PtC10N2H10Cl2 (P-1): calculated and measured properties

Volume
- calculated, r2SCAN+rVV10: 10.96 Å³/atom
- expt.: 11.38 Å³/atom (100 K, diffraction)